{"formula": "LaInAl", "sg": "Pnma", "case": "neutral In vacancy, 24-atom cell, from the pure elements", "xc": "r²SCAN+D3(BJ)+SOC", "remark": "doubtful: it includes the strain energy of another functional's geometry", "formation energy [eV]": 2.2}
{"formula": "Mo3W2S4Se6", "sg": "Cm, no. 8", "xc": "HSE06+D3(BJ)", "remark": "doubtful: the k-points may have missed a band edge, or a crossing of bands", "calculated smallest direct gap [eV]": 2.063}
{"formula": "indium gallium zinc oxide", "sg": "R3m, no. 160", "case": "Hf at the Ga position (Hf_Ga), substituted fraction x = 1/4", "xc": "DFT-HSE06", "calculated widest gap near the Fermi level [eV]": 2.702, "calculated gap between filled and empty levels [eV]": 0.000, "expt.": "undoped InGaZnO4 (R-3m): band gap 3.27 eV (powder, optical gap)"}
{"formula": "ordered Hg0.5Zn0.5Se", "sg": "Pna2_1, no. 33", "xc": "DFT-PBEsol", "volume [Å³ per atom]": 25}
{"formula": "HfLi2Cs2Se4", "sg": "C222, no. 21", "case": "Rb at the Cs position (Rb_Cs), substituted fraction x = 1/8", "xc": "MACE-MPA-0 (machine-learned potential)", "substitution energy [eV]": 0.2}
{"formula": "GeAs2Te4", "sg": "R-3m", "case": "Cu substituting for Ge, 1 in 4", "xc": "vdW-DF3-opt1", "substitution energy [eV]": 0.5}
{"formula": "dibarium trisilicate", "sg": "P2_1/c, no. 14", "case": "(100)-oriented surface, 12.4 Å thick film", "xc": "DFT-PBEsol", "ionization energy [eV]": 5.5}
{"formula": "GaCuLaCa", "case": "film with its surfaces parallel to the (110) planes, thickness: approx. 10 Å", "xc": "DFT-PBEsol", "lattice constant a [Å]": 5.107, "lattice constant b [Å]": 7.222, "mean distance to the nearest neighbour [Å]": 2.920, "height between the outermost atoms [Å]": 8.124}
{"formula": "Cd2SnO4", "sg": "C2/m", "case": "(100) surface, 10.0 Å film", "xc": "DFT-r2SCAN", "electron affinity [eV]": 5.1}
{"formula": "Ni4Pd4Rh", "sg": "I4/mmm, no. 139", "xc": "MACE-MPA-0 (machine-learned potential)", "shear modulus (Hill average) [GPa]": 72.89, "Young's modulus (Hill average) [GPa]": 193.1, "elastic constant C11 [GPa]": 291.8, "elastic constant C12 [GPa]": 104.2, "elastic constant C13 [GPa]": 155.5, "elastic constant C33 [GPa]": 234.5}
{"formula": "diamond cubic elemental tin", "case": "(311)-oriented surface, 5.9 Å slab, dangling bonds saturated with H", "xc": "r²SCAN+rVV10", "remark": "doubtful: it includes the strain energy of another functional's geometry", "surface energy relative to the bulk and H2 molecules [J/m²]": 0.670}
{"formula": "AlInAsSb", "sg": "R3m, no. 160", "case": "(11-20)-oriented surface, 10.8 Å thick film", "xc": "DFT-HSE06", "ionization energy [eV]": 5.2}